When orthorhombic NbW15Rh48 [Fmm2] is calculated with DFT (r2SCAN), the shear modulus is 147 GPa and the Young's modulus is 381 GPa.

We ran derived from a search for surface states (r2SCAN) on zincblende BP and found that its share of the crystal's semilocal gap that the face keeps is 42 %.

When trigonal Ba24Zr5MoO36(1-10) [P-3] is calculated with DFT (r2SCAN), the surface energy is 0.6 J/m2.

Experiment gives Ga0.5Al1.5O3 (alloy, R-3c) a band gap of 7.88 eV (film, XPS energy-loss onset). When triclinic ordered Ga0.5Al1.5O3 [P-1] is calculated with an optimally tuned hybrid with spin-orbit coupling, the calculated band gap is 7.3 eV.

When triclinic Hf15SiO32 [P1] is calculated with DFT (r2SCAN), the shear modulus is 91 GPa and the Young's modulus is 236 GPa.

We ran DFT (r2SCAN) on orthorhombic Cs2NiAs2 [Cmcm] (elements: As and Ni) and found that its energy of the cheapest swap of As and Ni is 3.14 eV.

We ran r2SCANh on tetragonal LiCu15Zn8Ge8S32 [P-4] and found that its calculated band gap is 1.6 eV.

When cubic Sc3GeC [Pm-3m] is calculated with DFT (r2SCAN), the bulk modulus is 112 GPa.